DFT results

| formula | symmetry | case | theory | remark | result | measured |
|---|---|---|---|---|---|---|
| Y$_{2}$Ni$_{2}$Al(013) | Immm | no spin | r²SCAN | - | surface energy σ 1.40 J m⁻² | - |
| La4Bi2O | I4/mmm | - | r²SCAN+rVV10 | - | elongation of the equilibrium crystal shape 1; flatness of the minimum-surface-energy crystal shape 1.37; average surface energy of the equilibrium crystal shape 0.725 J m⁻²; energy of formation of a 5 nm nanocrystal -1.430 eV per atom | - |
| MgGa2GeN4 | Pmn21 | (110) surface | r²SCAN+rVV10 | - | surface energy σ 1.93 J m⁻² | - |
| CaCuSi$_{2}$ | Cmcm | - | r²SCAN | - | computed bandgap energy 0.00 eV | - |
| Mg7SiN6 | Ibam | - | HSE | - | computed smallest direct band-gap energy E$_{g}$,dir 2.97 eV | - |
| ordered Mg$_{0.2}$Zn$_{0.8}$O | I-4m2 | - | HSE | - | computed bandgap energy 2.83 eV | Mg0.2Zn0.8O (wurtzite, P63mc): band gap 3.58 eV (film, 300 K, UV-Vis transmittance and reflectance) |
| GdCuZn$_{2}$ | Cmcm | - | r²SCAN+rVV10 | - | shear modulus 34 GPa; elastic modulus 90 GPa | - |
| ordered LiSn$_{0.5}$Si$_{0.5}$S$_{2}$(110) | I-42m | - | r²SCAN | - | surface energy σ 0.34 J m⁻² | - |
| AgSeCN | R3m | - | r²SCAN | - | net magnetization 0.00 μ_B/atom | - |
| Sc$_{4}$HgS$_{2}$(130) | Cmcm | - | r²SCAN+rVV10 | - | surface energy σ 1.11 J m⁻² | - |
| sodium gadolinium sulfide | R-3m | - | r²SCAN+rVV10 | - | shear modulus 33 GPa; elastic modulus 82 GPa | - |
| KLiMgTe2 | P2/m | - | r²SCAN | - | volume per atom 31.6 Å³ per atom | - |
| MnSn2O6 | P42/mnm | - | r²SCAN+U | - | maximum local moment m$_{max}$ 2.67 μB; μ_0M_s 0.35 T; energy change from FM to the most stable non-FM ordering 4 meV per magnetic atom | - |
| LaNbN$_{2}$ | Pnma | neutral missing nitrogen atom (VN), N-rich | r²SCAN | - | E$_{f}$ 3.29 eV | - |
| KCuTe | P6$_{3}$/mmc | - | r²SCAN+rVV10 | - | elongation of the equilibrium crystal shape 1.01; flatness of the minimum-surface-energy crystal shape 1; average surface energy of the equilibrium crystal shape 0.47 J m⁻²; energy of formation of a 5 nm nanocrystal -0.582 eV per atom; sphericity of the equilibrium crystal shape 0.94 | - |
| kesterite-type copper zinc silicon selenide | - | - | the study of doping limits (r²SCAN, against HSE06's band edges) | - | E$_{CBM}$ − E$_{pin}$ for n-type doping 1.09 eV; p-type doping limit above the VBM 0.20 eV | - |
| Cu$_{23}$NiO$_{24}$ | P-1 | - | r²SCAN+U | - | shear modulus 29 GPa; elastic modulus 81 GPa | - |
| Sr$_{7}$RhRu$_{8}$F$_{48}$ | P1 | - | r²SCAN | - | D$_{calc}$ 4.75 g/cm³; E$_{compound}$ − E$_{competing}$ phases 25 meV/atom; atomisation energy per atom 4.45 eV per atom | - |
| VS$_{2}$Cl$_{2}$ | P-1 | - | r²SCAN+D4 | - | formation energy per atom -1.07 eV per atom | - |
| Ti$_{8}$N$_{5}$ | P-4m2 | dilute As solute | r²SCAN | - | enthalpy of solution of As substituting for N 1.18 eV; enthalpy of solution of As substituting for N at the solubility limit 3.43 eV; change in supercell volume on replacing one nitrogen atom with arsenic 18.7 Å³ | - |
| Pb5Bi2S8 | P-3m1 | - | r²SCAN | - | net magnetization 0.00 μ_B/atom | - |
| In$_{2}$Bi | P6$_{3}$/mmc | - | r²SCAN | - | computed bandgap energy 0.00 eV | - |
| Nd$_{2}$BC | C2/m | - | vdW-DF3-opt2 | 4f moments left out | net magnetization 0.00 μ_B/atom | - |
| In$_{6}$WO$_{12}$ | R-3 | - | r²SCAN | - | hydrogenic donor ionization energy E$_{D}$ 4.2 meV; effective donor Bohr radius a$_{D}$ 51.9 Å; static permittivity ε$_{s}$ in the screened Coulomb potential of a point charge 33.6 | - |